First-principles data

compound & space group & method & formation energy [eV/atom] & lab value \\
\hline
AuI & Cmme & r2SCAN+rVV10 & -0.03 & AuI (P42/ncm): formation enthalpy = 0.2 kcal/mol (298 K) \\
Na2SrCoV2O8 & P21/c & r2SCAN+U & -2.45 & - \\
D019 Co$_{3}$Mo & - & DFT-r2SCAN & 0.10 & formation enthalpy = -21.2 kJ/mol (298 K, solid-electrolyte emf data) \\
LaMg6Si2 & P4/mmm & DFT-r2SCAN & -0.28 & - \\
AlBaIO$_{6}$ & P312 & DFT-r2SCAN & -1.95 & - \\
BrClRh$_{2}$S$_{2}$ & Cm & r2SCAN+rVV10 & -0.68 & - \\
FePdPt6 & P4/mmm & DFT-r2SCAN & -0.19 & - \\
C$_{8}$H$_{6}$EuNO$_{8}$ & P$\bar{1}$ & r2SCAN+rVV10 & -0.89 & - \\
Co$_{3}$Ir & Pnma & DFT-r2SCAN & 0.01 & - \\
Cu$_{2}$LaNi$_{3}$ & Cmmm & DFT-r2SCAN & -0.22 & Cu2LaNi3 (P6/mmm): formation enthalpy = -128.3 kJ/mol (298 K) \\
Ru$_{5}$Ta$_{6}$Ti & Cmmm & DFT-r2SCAN & -0.36 & - \\
C$_{3}$Ge$_{3}$Sc$_{4}$Zr$_{2}$ & C2/c & DFT-r2SCAN & -0.83 & - \\
Cs$_{2}$HI & R$\bar{3}$m & r2SCAN+rVV10 & -0.99 & - \\
Bi$_{4}$In$_{2}$Sr$_{3}$ & Pnnm & r2SCAN+rVV10 & -0.75 & - \\
As$_{2}$Ni$_{8}$Sb & C2/m & DFT-r2SCAN & -0.16 & - \\
Cu$_{2}$Ga$_{12}$Zn$_{5}$ & C2/m & DFT-r2SCAN & 0.08 & - \\